{"compound": "Na2SnBr4", "space_group": "Cmmm", "method": "HSE06", "calculated energy gap [eV]": 3.38}
{"compound": "ZrNiPb", "space_group": "F-43m", "method": "r2SCAN", "density ρ [g/cm3]": 9.97, "decomposition energy (negative if stable) [meV atom⁻¹]": -121, "E_coh [eV atom⁻¹]": 4.89}
{"compound": "Ca3Si4", "space_group": "P6_3/m", "method": "r2SCAN", "K0 [GPa]": 61}
{"compound": "GaAlTe3", "space_group": "Cc", "system": "(010) slab", "method": "r²SCAN+rVV10", "surface energy σ [J/m²]": 0.47}
{"compound": "Ca2(CN2)I2", "space_group": "C2/m", "method": "r²SCAN+rVV10", "shear modulus [GPa]": 11, "Young modulus [GPa]": 27}
{"compound": "Ni2B", "space_group": "I4/mcm", "system": "(111) slab, ISPIN = 1", "method": "r2SCAN", "E_vac − EF [eV]": 4.95}
{"compound": "MnGe2Se4", "space_group": "R-3m", "method": "r²SCAN+rVV10", "magnetic moment [μB per atom]": 0.00}
{"compound": "BaBS3", "space_group": "P1", "method": "AFQMC on the volume (with the RPA's size correction)", "B_AFQMC [GPa]": 28.7, "AFQMC atomic volume [Å3/atom]": 24.88, "volume correction ΔV/V from AFQMC [%]": -0.6}
{"compound": "Ti2NbAl5", "space_group": "I4/mmm", "method": "r2SCAN", "mean atomic volume [Å3/atom]": 15.9}
{"compound": "Al4SiO8", "space_group": "C2/m", "method": "r2SCAN", "magnetic moment [μB per atom]": 0.00}
{"compound": "Gd2CoAl4Sn2", "space_group": "I4/mmm", "system": "(001) slab", "method": "r2SCAN", "surface energy σ [J/m²]": 0.75}
{"compound": "CsPOS2", "space_group": "Immm", "method": "HSE06", "calculated minimum direct band gap [eV]": 4.12}
{"compound": "Na3YBr6", "space_group": "P2_1/c", "method": "r²SCAN+rVV10", "mean atomic volume [Å3/atom]": 28.6}
{"compound": "Fe3O4", "space_group": "Cmcm", "method": "DFT (HSE06)", "HSE06 starting-point band gap for G0W0 [eV]": 1.61}
{"compound": "Hf2ZrC2", "space_group": "R-3m", "system": "compare: mixture", "method": "RPBE", "volume V from the Hammer–Hansen–Nørskov functional (RPBE) [Å3/atom]": 15.56, "RPBE enthalpy of formation ΔHf at 0 K [eV atom⁻¹]": -0.725}
{"compound": "Sr3Al3N5", "space_group": "P-1", "system": "(21-2) slab", "method": "r2SCAN", "surface energy σ [J/m²]": 1.19}
{"compound": "V5Ge2B", "space_group": "I4/mcm", "method": "r2SCAN", "density ρ [g/cm3]": 6.88, "decomposition energy (negative if stable) [meV atom⁻¹]": 49, "E_coh [eV atom⁻¹]": 5.16, "density of states at the Fermi level [per eV per atom]": 0.54}
{"compound": "MgNiAs2O6", "space_group": "P1", "system": "double counting: following, bands: r2scan, kelvin: 600", "method": "r²SCAN+DMFT at 600 K, paramagnetic", "DMFT band gap in the paramagnetic phase [eV]": 5.1, "largest long-time local moment (z component, paramagnetic DMFT) [Bohr magnetons]": 1.89, "largest equal-time local moment ⟨m_z²⟩^(1/2) from dynamical mean-field theory (DMFT) [Bohr magnetons]": 1.92}
{"compound": "K2CaBr4", "space_group": "Pbam", "method": "r2SCAN", "K0 [GPa]": 17}
{"compound": "filled Re3B-type V3PN", "method": "r2SCAN", "mean atomic volume [Å3/atom]": 11.0}
{"compound": "ordered Cd0.2Zn0.8Se0.8S0.2", "space_group": "Imm2", "method": "r2SCAN", "magnetic moment [μB per atom]": 0.00}
{"compound": "Mg3(BO3)F3", "space_group": "P63/m", "method": "r2SCAN", "mean atomic volume [Å3/atom]": 10.4, "experimental value": "volume 10.41 Å³/atom (diffraction)"}
{"compound": "AlTiN2", "space_group": "P4/mmm", "method": "the RPA on formation and cohesion (on r²SCAN's orbitals)", "remark": "from hcp Ti", "RPA energy of formation ΔEf [eV atom⁻¹]": -1.43}
{"compound": "BaSrCa2Si2O8", "space_group": "P-3", "method": "r2SCAN", "shear modulus [GPa]": 30, "Young modulus [GPa]": 79}
{"compound": "Zr2Mo2C3", "space_group": "C2/m", "system": "(101) slab", "method": "r2SCAN", "surface energy σ [J/m²]": 2.22}
{"compound": "K2SrCd2O4", "space_group": "C2/m", "method": "AFQMC on cohesion (against r²SCAN)", "ΔE_coh (AFQMC − DFT) [eV atom⁻¹]": -0.05}
{"compound": "CrS", "space_group": "P6_3/mmc", "method": "r2SCAN", "density ρ [g/cm3]": 4.37, "decomposition energy (negative if stable) [meV atom⁻¹]": 27, "E_coh [eV atom⁻¹]": 4.09, "density of states at the Fermi level [per eV per atom]": 0.40, "experimental value": "density 4.85 g/cm³ (hexagonal); CrS (phase not stated): cohesive energy 824 kJ/mol, or 4.27 eV per atom (heats of formation)"}
{"compound": "beta-AuSe", "method": "optB86b-vdW", "area-normalized exfoliation energy [meV/Å²]": 27.7, "isolated-layer ionization energy IE (work function if metallic) [eV]": 5.89, "areal magnetization of an isolated monolayer [μB per nm²]": 0, "calculated smallest direct bandgap minus fundamental bandgap of an isolated layer [eV]": 0.43, "calculated bulk-to-monolayer band-gap widening [eV]": 1.168}
{"compound": "Hf4TiN4", "space_group": "I4/m", "method": "r2SCAN", "remark": "the magnetic order is undecided", "largest site-resolved magnetic moment [Bohr magnetons]": 0.17, "magnetisation μ0M [T]": 0.04, "magnitude of the spin polarisation of the Fermi-level density of states [%]": 21, "min(E_non-FM) − EFM [meV per magnetic atom]": 0.0}
{"compound": "Ba3In2O6", "space_group": "I4/mmm", "method": "a learned potential, Reuss's bound at 300 K, on a structure that the potential relaxed and DFT didn't", "KR (300 K, MLIP) [GPa]": 101.2}
{"compound": "Na2AuBi", "space_group": "Cmcm", "method": "r2SCAN", "enthalpy of formation [eV atom⁻¹]": -0.46}
{"compound": "Mn3Al4Si2", "space_group": "C2", "method": "the RPA on formation and cohesion (on r²SCAN's orbitals)", "remark": "from α-Mn", "RPA energy of formation ΔEf [eV atom⁻¹]": -0.195}